At the PBEsol level, YZnSi [P-62m] shows a calculated VBM–CBM gap of 0.0 eV. According to r2SCAN, halite (sodium chloride) has a calculated VBM–CBM gap of 5.8 eV. When NaCl (Fm-3m) is measured, the band gap is 8.97 eV. According to PBEsol0, Li2FeO3 [Cmc21] (under biaxial strain of +2% in the (100) plane, other dimensions fixed) has a calculated VBM–CBM gap of 3.0 eV. At the PBE0 level, bismuth antimonide [P2/c] (+1% (001) biaxial strain) shows a calculated VBM–CBM gap of 0.0 eV. At the HSE03 level, bismuth ferrite [R3c] (external pressure of 5 GPa) shows a calculated VBM–CBM gap of 2.9 eV. According to r2SCAN, hexagonal diamond Si [P63/mmc] (+1.6% uniaxial strain along [0001]) has a calculated VBM–CBM gap of 0.7 eV. Experiment gives unstrained Si (4-layer polytype, P63/mmc) a band gap of 1.2 eV (optical transmission). According to PBEsol+D3(BJ), MgCdGa4O8 [F-43m] has a calculated VBM–CBM gap of 2.1 eV. According to HSEsol, a sheet of In2PbGeI2 has a calculated VBM–CBM gap of 0.0 eV. According to PW91, Ga3As2Sb [I-4m2] (lattice fixed to that of Al3As2Sb) has a calculated VBM–CBM gap of 0.0 eV. According to PBE+D4, an ultrathin sheet of Bi2As2SeTe2S3 (lattice fixed to that of Bi2Sb2SeTe2S3) has a calculated VBM–CBM gap of 0.3 eV. According to MS2, SnGe3O8 [Immm] has a calculated VBM–CBM gap of 1.4 eV. According to PBEsol, an ultrathin sheet of HfPtSe2Te2 (isotropic in-plane strain of +0.75%) has a calculated VBM–CBM gap of 0.2 eV.